Pd6BiAs (space group R-3m), +1.5% uniaxial strain along [0001] by BLYP → computed band gap 0.00 eV
ScPS4 (space group P-1), -2.25% biaxial strain in the (001) plane, other dimensions held by HSE06+D3(BJ) → computed band gap 2.75 eV
CrMoCN (space group P3m1) by DFT (PBEsol) → computed band gap 0.00 eV
CrAs2Se6 (space group R3), +0.8% biaxial strain in the (0001) plane by hybrid DFT (HSE06) → computed band gap 0.00 eV
Zn3STe2 (space group P1) by hybrid DFT (HSE06) → computed band gap 1.27 eV
Ta4NbMo5 (space group P4/mmm), +1.5% shear strain between [100] and [001] by MVS → computed band gap 0.00 eV
MoAs2 (space group Cmc2_1) by AM05 → computed band gap 0.00 eV [lab value: MoAs2 (C2/m): band gap 0 eV (a metal, no gap)]
CdSrCrSnO6 (space group F-43m) by DFT (PBEsol) → computed band gap 0.00 eV
NiGe2 (space group C2/m) by DFT (r2SCAN) → computed band gap 0.00 eV
BaSrRhSn (space group R3m) by DFT (r2SCAN) → computed band gap 0.00 eV
In3GaSe4 (space group P3m1) by PBE0@PBE → computed band gap 1.68 eV
Pd2SeS3 (space group P2_1), -2.4% biaxial strain in the (001) plane by hybrid DFT (HSE06) → computed band gap 1.26 eV
Cd3S2Te (space group P-3m1) by optB88-vdW → computed band gap 0.00 eV
Si2GeC3 (space group Cm), -1.6% biaxial strain in the (100) plane by DFT (r2SCAN) → computed band gap 1.89 eV
NaSbS2 (space group P4/mmm) by r2SCAN+D3(BJ) → computed band gap 0.00 eV [lab value: NaSbS2 (C2/c): optical gap 1.73 eV (at room temperature, by diffuse reflectance, on a powder)]
Sn4Cd4Te3Se5 (space group Cmm2) by DFT-LDA → computed band gap 0.15 eV